Computed values

compound	symmetry	functional	result	expt.
Ba2Ag3InBi4	P-4m2	r2SCAN+rVV10	interband ε2 (3 eV) 13; interband ε2 (5 eV) 5.6	-
CoNi4Al5	P4/mmm	r²SCAN	interband ε2 (0.5 eV) 25; interband ε2 (0.75 eV) 22; interband ε2 (1 eV) 10; interband ε2 (1.25 eV) 7.9; interband ε2 (1.5 eV) 7.6; interband ε2 (2 eV) 7.1	-
C3H5ClN2O	P21/c	r2SCAN+rVV10	electrons per atom (filled shells, N 2p) 3.2; band centre from the valence band top (filled shells, N 2p) -6.38 eV; electrons per atom (filled shells, Cl 3p) 5.7; band centre from the valence band top (filled shells, Cl 3p) -0.47 eV	-
LuMnSi	Pnma	r²SCAN	volume 17.9 Å³ per atom	volume 17.65 Å³/atom (diffraction)
LaPdAgSn2	I-4m2	r²SCAN	electrons per atom (filled shells, Ag 4d) 9.8; band centre from the Fermi level (filled shells, Ag 4d) -5.35 eV; electrons per atom (filled shells, Sn 5s) 1.4; band centre from the Fermi level (filled shells, Sn 5s) -7.77 eV; electrons per atom (filled shells, Sn 5p) 2.9; band centre from the Fermi level (filled shells, Sn 5p) -2.76 eV	-
Sc2NiRu3	R-3m	r²SCAN	nearest neighbours (Ni–Ru) 2.54 Å; nearest neighbours (Sc–Ru) 2.97 Å	-
AgCuSc2O4	P-6m2	r²SCAN	r2SCAN gap without the coupling 2.01 eV	-
Rh2CuSn4	R-3m	r²SCAN	resistivity times mean free path along worst axis 22.7 ×10⁻¹⁶ Ω m²	-
Mo2CoNi	Pmm2	r²SCAN	electrons per atom (filled shells, Mo 4d) 5.3; band centre from the Fermi level (filled shells, Mo 4d) -2.77 eV; electrons per atom (filled shells, Co 3d) 7.7; band centre from the Fermi level (filled shells, Co 3d) -2.35 eV; electrons per atom (filled shells, Ni 3d) 8.7; band centre from the Fermi level (filled shells, Ni 3d) -2.34 eV	-
MgAg4Ga4	C2/m	r²SCAN	interband ε2 (0.5 eV) 113; interband ε2 (0.75 eV) 71; interband ε2 (1 eV) 56; interband ε2 (1.25 eV) 42; interband ε2 (1.5 eV) 27; interband ε2 (2 eV) 15	-
La3Si	Cmcm	r²SCAN	resistivity times mean free path along worst axis 77.9 ×10⁻¹⁶ Ω m²	-
NaPrCu2F8	I422	r²SCAN	formation energy -2.89 eV per atom	-
BaNiSb2	Cmcm	r2SCAN+rVV10	elastic constant (C44) 27.2 GPa; elastic constant (C55) 33.7 GPa; elastic constant (C66) 38.5 GPa	-
Ca2FeTa2O8	C2/c	r2SCAN+U	bulk over shear modulus 2.51; longitudinal sound speed 5.09 km/s; transverse sound speed 2.59 km/s; mean sound speed 2.91 km/s; Debye temperature 373 K; minimum lattice thermal conductivity 1.1 W/(m K)	-
C20H6F12O12S4	P-1	r2SCAN + spin-orbit coupling	valence spin splitting 0.00 meV; valence spin splitting coefficient α 0.00 eV Å; conduction spin splitting 0.00 meV; conduction spin splitting coefficient α 0.00 eV Å	-
KScS2	P63/mmc	r²SCAN	volume 23.0 Å³ per atom	KScS2 (R-3m): volume 22.76 Å³/atom (292 K, diffraction)